Calculated properties

formula, symmetry, theory, result, lab value
LiCd5O3F5, R3m, SevenNet-l3i5+D3(BJ) (machine-learned potential), softest optical mode frequency at q = 0 (negative if unstable) 42.60 cm⁻¹, -
FeB-type TiSi, Pnma, PBEsol, cell parameter a 6.452 Å; unit cell dimension b 3.623 Å; lattice parameter c 4.964 Å; ρ 4.348 g/cm^3; mean NN distance 2.468 Å, "a = 6.55, b = 3.64, c = 4.99 Å (published cell of synthetic TiSi, on the paper's own axes), density = 4.34 g/cm³ (FeB type)"